r²SCAN+rVV10 predicts that WMo3S2Se6 in Pm has a calculated max. energy gap near E_F of 0.994 eV and a calculated energy gap between occupied and unoccupied states of 0.994 eV.

DFT-PBEsol predicts that Mo on the Ti site (site 2 of 2) in Ti3C2N in C2/m (sublattice concentration 1/15) has a density of electronic states g(E) within roughly 0.4 eV on either side of the Fermi level of 0.296 states/eV per atom.

r²SCAN+rVV10 predicts that an atomically thin sheet of CaPb2O2Cl2 in C2/m (2-layer) has a calculated E_g^dir of 3.154 eV.

SevenNet-0 (machine-learned potential) predicts that Sn on the In site (site 1 of 4) in ordered InSe0.5S0.5 in P63mc (sublattice concentration 1/24) (remark: doubtful: it includes the strain energy of another functional's geometry) has a substitutional energy of 0.27 eV.

DFT-PBEsol predicts that Mg4Co in C2/c has a shortest interatomic distance d_min of 2.551 Å.

DFT-PBEsol predicts that CuCrS2 in R3m has a cell parameter a of 3.466 Å, a c lattice constant of 18.17 Å, a theoretical density of 4.734 g/cm3, a mean nearest-neighbor separation of 2.265 Å and a shortest interatomic distance d_min of 2.186 Å. In experiments on CuCrS2 (R3m), a = 3.47, c = 18.632 Å (trigonal layered R3m, ceramic, 300 K, powder XRD).

DFT (r2SCAN) gives K2Cu2Si3C in I4mm an electron effective mass m* of 0.41 m_0.

r²SCAN+D4 gives the (110) surface plane of La2Si2O7 in C2/m (film 5.7 angstroms in thickness) a calculated E_g^dir of 4.180 eV.

hybrid DFT (HSE06) predicts that the (100) surface plane of Y4SiSe3 in I4/mmm (film 8.6 angstroms in thickness) (remark: doubtful: it includes the strain energy of another functional's geometry) has a surface energy per unit area of 0.61 J/m^2.

HISS predicts that the (100) surface plane of Co2Ge in Pnma (film 7.4 angstroms in thickness) (remark: doubtful: it includes the strain energy of another functional's geometry) has a surface energy per unit area of 0.55 J/m^2.

DFT-PBEsol gives the (100) surface plane of CaPtCuGa2 in I-4m2 (film 4.1 angstroms in thickness) (remark: doubtful) a density of electronic states g(E) within roughly 0.2 eV on either side of the Fermi level of 0.503 states/eV per atom.

DFT (r2SCAN) predicts that a neutral Al-on-As antisite in InAlAsSb in P3m1 (36-atom cell) (remark: doubtful: the moment doesn't fit the electron count, so bands are partly filled on this k-mesh) has a total magnetic moment per cell of 1.5 μB and a maximum local spin moment of 0.198 μB.

hybrid DFT (HSE06) gives Ti on the Sc site in Li2ScMnS4 in P2/m (sublattice concentration 1/4) a density of electronic states g(E) within roughly 0.4 eV on either side of the Fermi level of 0.111 states/eV per atom, a spin polarization P close to the Fermi level of 99.95 %, a total magnetic moment per cell of 17 μB and a maximum local spin moment of 4.184 μB.

DFT (r2SCAN) predicts that a neutral Sr-on-Rh antisite defect in SrRhNiGa2 in I-4m2 (25-atom supercell, referenced to the pure elements) (remark: doubtful) has a formation energy of 4.02 eV.

hybrid DFT (HSE06) predicts that N on the O site (site 1 of 7) in LiCrP2O7 in P21 (sublattice concentration 1/28) has a calculated energy gap between occupied and unoccupied states of 2.460 eV, a total magnetic moment per cell of 11 μB and a maximum local spin moment of 2.860 μB.

PBEsol+SOC gives Ce2O2S in P-3m1 a calculated VBM–CBM gap of 0.00 eV.

hybrid DFT (HSE06) predicts that Cs2CuMnI5Cl in Fmm2 has a net magnetic moment μ of 0.40 μB per atom.

hybrid DFT (HSE06) predicts that Hf3Pd3BiSb2 in P-62m (remark: doubtful: it includes the strain energy of another functional's geometry) has a heat of formation of -0.62 eV per atom.

WC predicts that Hf2Ir in I4/mcm has a density of electronic states g(E) within roughly 0.4 eV on either side of the Fermi level of 0.931 states/eV per atom.

DFT (LDA) gives Sn2GeTe2Se2 in C2/m a longitudinal sound velocity v_l (polycrystalline) of 3.401 km s⁻¹, a transverse elastic wave velocity in the polycrystal of 1.590 km s⁻¹ and a Debye temperature from elastic wave velocities of 177.8 K.

r²SCAN+rVV10 gives Mn on the Si site in Cr3Si in Pm-3n (sublattice concentration 1/8) a substitutional energy of 2.06 eV.

BLYP predicts that the (101) surface plane of RhAuIn4 in P4/mmm (film 14.8 angstroms in thickness) has a work function of 3.57 eV.

DFT (r2SCAN) predicts that a neutral Ge vacancy (next to 2 Ge) in La3PdGe3 in Imm2 (35-atom supercell, referenced to the pure elements) has a formation energy of 1.96 eV.

hybrid DFT (HSE06) gives a neutral Ba vacancy in Ba2SrAu6 in P-31m (27-atom supercell, referenced to the pure elements) (remark: doubtful: it includes the strain energy of another functional's geometry) a formation energy of 3.31 eV.